First-principles data

| formula | space group | case | experiment | theory | remark | result |
|---|---|---|---|---|---|---|
| Cu3AsO2Se2 | C2 | - | - | r2SCAN | - | mean distance d_avg of the 4 nearest atoms from the O site 2.091 angstrom |
| WMoIrCo | Pmmm | +2.4% biaxial strain in the (001) plane | - | PBEsol | - | DOS within ~0.2 eV of EF 0.553 states/eV per atom; average vF 5.652 10⁵ m/s; strain energy per atom 25.87 meV per atom; half-trace of the in-plane stress tensor (compression negative) 12.16 GPa |
| Ti6AgAl | P-6m2 | - | - | PBEsol | - | mean atomic volume 16.3 Å^3/atom |
| LiKMoO4 | I-4 | on the lattice of LiAgMoO4 | - | DD-r²SCANH | - | theoretical lowest direct bandgap 8.357 eV |
| Pt3TeS2Se3 | Cm | -3% uniaxial strain along [010] | - | HSE12s | - | theoretical lowest direct bandgap 1.058 eV |
| Pt3Li2 | P-3m1 | on the lattice of Pt3Ag2 | - | PBEsol | - | resistivity ρ at 300 K 8.9 uOhm cm |
| SrMg2Al2 | I4/mmm | on the lattice of SrMg2In2 | - | HSE06 | - | DOS within ~0.2 eV of EF 0.434 states/eV per atom |
| TiSnS4 | P3m1 | - | - | PBEsol+DMFT | - | largest paramagnetic-state d-shell local moment at long times 0.000 μ_B; maximum short-time (τ = 0) d-shell moment 1.420 μ_B |
| TaNi5 | Cmmm | - | - | r²SCAN+SOC | - | theoretical electronic band gap 0.00 eV |
| CoNiSi2 | Pmn21 | - | - | rSCAN | doubtful: it includes the strain energy of another functional's geometry | ΔHf -0.46 eV/atom |
| W3Ge | Pm-3n | on the lattice of Cr3Ge | - | PBEsol | - | DOS within ~0.2 eV of EF 0.325 states/eV per atom |
| NbRh | P2/m | at 9 GPa | NbRh (phase not stated) at ambient pressure: band gap 0 eV (a metal, no gap) | HSE06 | - | theoretical electronic band gap 0.00 eV |
| RbC | Immm | - | - | PBE0 | - | theoretical lowest direct bandgap 5.198 eV |
| TaCo2Ni | P4/mmm | - | - | WC | - | DOS within ~0.2 eV of EF 0.635 states/eV per atom; average vF 2.361 10⁵ m/s; near-EF spin polarization -51.91 %; largest single-site spin moment (m_max) 0.395 μ_B |
| ZrTi2O | Imma | - | - | SevenNet-l3i5 (machine-learned potential) | - | Voigt-Reuss-Hill Poisson ratio ν_VRH 0.339; polycrystalline longitudinal sound velocity 5.329 km/s; polycrystalline shear wave velocity 2.631 km/s; Debye temperature derived from elastic moduli 352.7 K |
| tetragonal zircon BiVO4 | I41/amd | +0.8% biaxial strain in the (001) plane | unstrained BiVO4 (I41/amd): highest zone-centre phonon 858 cm⁻¹ (Raman) | r2SCAN | without LO-TO splitting | top zone-centre optical mode 870 1/cm |